Calculated properties

[v2-sregTM] tetragonal Sr2Sb2Te (I4/mmm), (100)-oriented surface, 8.6 Å thick film: valence band maximum below the vacuum level = 4.4 eV
[DFT-HSE06] tetragonal ordered Sr0.8Ca0.2O (I4/m), (001)-oriented surface, 10.1 Å thick film: valence band maximum below the vacuum level = 4.4 eV
[DFT-r2SCAN] Rb2PdF3Br (Amm2), (110) surface, 5.4 Å film (remark: doubtful: the cells may differ in a second way, such as a distortion that only some of them made, so their differences needn't come from the stated change): valence band maximum below the vacuum level = 5.0 eV
[r²SCAN+rVV10] orthorhombic Sb2Se3, two-dimensional (2D) nanosheet, thickness 1 layer: valence band maximum below the vacuum level = 5.4 eV; vs observed: Sb2Se3 (orthorhombic, Pbnm setting, Pnma): ionisation energy = 5.13 eV ((100) face, XPS valence band edge and secondary electron cut-off)
[EV93] SnGeS2Se2 (P21/m), sheet, 3 layers (remark: doubtful): valence band maximum below the vacuum level = 5.9 eV
[DFT-PBEsol] orthorhombic Al5PAsSb3 (Imm2), (010)-oriented surface, 8.4 Å thick film: valence band maximum below the vacuum level = 4.8 eV
[r²SCAN+D4] rhombohedral AlCdSbSe (R3m), (11-20)-oriented surface, 6.5 Å thick film: valence band maximum below the vacuum level = 5.5 eV
[TM] tetragonal ZrHfN2O (I4mm), (100)-oriented surface, 8.0 Å thick film: valence band maximum below the vacuum level = 4.8 eV
[DFT-PBEsol] rhombohedral LiSbO3 (R-3c), (11-20)-oriented surface, 10.4 Å thick film: valence band maximum below the vacuum level = 7.4 eV
[rVV10] monoclinic PbGe2Br6 (C2/m), two-dimensional (2D) nanosheet, layer count 2: valence band maximum below the vacuum level = 6.8 eV
[DFT (LDA)] monoclinic AgLaSrSe3 (P21/m), (100)-oriented surface, 15.3 Å thick film: valence band maximum below the vacuum level = 5.3 eV
[HSE06+D3(BJ)] CrTe2I (C2/m), sheet, 1 layer: valence band maximum below the vacuum level = 5.7 eV
[DFT-PBEsol] Al2InNAs2, thin (11-20)-oriented layer, with a thickness of about 8 Å, orientation given in the ordered crystal's own axes: valence band maximum below the vacuum level = 5.3 eV
[DFT-HSE06] monoclinic Cr2Mg2O7 (C2/m), (110)-oriented surface, 4.9 Å thick film (remark: doubtful: the run may have ended in a false, metastable or unconverged electronic or spin state): valence band maximum below the vacuum level = 6.1 eV
[DFT-r2SCAN] In2O3 (R-3), (11-20) surface, 8.3 Å film: valence band maximum below the vacuum level = 6.9 eV; vs observed: In2O3 (Ia-3): ionisation energy = 8.15 eV
[rev-vdW-DF2] monoclinic CdGeBr4 (C2/m), two-dimensional (2D) nanosheet, layer count 2: valence band maximum below the vacuum level = 6.7 eV